| formula | symmetry | theory | bulk modulus B [GPa] | expt. |
|---|---|---|---|---|
| PdAg3 | I4/mmm | r²SCAN | 121 | - |
| Pb₂UTeO₈ | P2₁/c, #14 | r2SCAN+rVV10 | 85 | - |
| CuTi₅Nb₁₈O₃₆ | P1, #1 | r2SCAN+U | 153 | - |
| AgCd₁₅O₈Te₈ | C2, #5 | r²SCAN | 64 | - |
| Ag₄Sn₃Se₈ | R-3m, #166 | r2SCAN+rVV10 | 61 | - |
| orthorhombic CaGeO₃ perovskite | - | r²SCAN | 199 | bulk modulus 198 GPa (orthorhombic GdFeO3-type perovskite, ceramic, ultrasonic measurement) |
| CuHg₂InS₄ | I-4, #82 | r²SCAN | 65 | - |
| SrAu₅In | I-4m2, #119 | r²SCAN | 98 | - |
| Sc₄ZrN₅ | I4/mmm, #139 | r²SCAN | 225 | - |
| Sr6YRh(BO3)6 | R-3 | r²SCAN | 92 | - |
| Ti₅AlPb₂ | I4/mcm, #140 | r²SCAN | 105 | - |
| NaCaVO₄ | Cmcm, #63 | r²SCAN | 80 | - |
| Rb2GeTeO6 | Imma | r²SCAN | 129 | - |
| Y3AlO6 | Cmc21 | r2SCAN+rVV10 | 157 | - |
| Mo3Co2N | P4132 | r²SCAN | 279 | - |
| Ag18MnN6Se5O18 | P1 | r²SCAN | 56 | - |
| Mn₇F₁₆ | P-1, #2 | r2SCAN+U | 62 | - |
| Fe₇Co₂₄Pd | Pm-3m, #221 | r²SCAN | 196 | - |
| Ni₇CoTa₁₆O₄₈ | C2/m, #12 | r2SCAN+U | 210 | - |
| Sr₅SeS₄ | I4/mmm, #139 | r²SCAN | 51 | - |
| KCuO | I4/mmm, #139 | r2SCAN+rVV10 | 38 | - |
| Mn₅Co₃ | P4/mmm, #123 | r²SCAN | 145 | - |
| Nb₂Mo₂C₃ | C2/m, #12 | GGA-PBEsol | 228 | - |
| InSn2Sb | I-42d | r2SCAN+rVV10 | 42 | - |
| ScTa₃O₉ | P2₁/m, #11 | r2SCAN+rVV10 | 159 | - |
| Gd₃GaO₆ | Cmc2₁, #36 | r2SCAN+rVV10 | 149 | - |
| Zr4Zn2S | C2/m | r²SCAN | 117 | - |
| HfZrN2 | P4/mmm | r²SCAN | 274 | - |
| Ta₆W₅Ir | Immm, #71 | r2SCAN+rVV10 | 272 | - |
| PbY2O2 | I4/mmm | r2SCAN+rVV10 | 69 | - |
| TiNb5C5 | Cm | GGA-PBEsol | 255 | - |
| SrPm₄S₅ | R-3m, #166 | r²SCAN | 83 | - |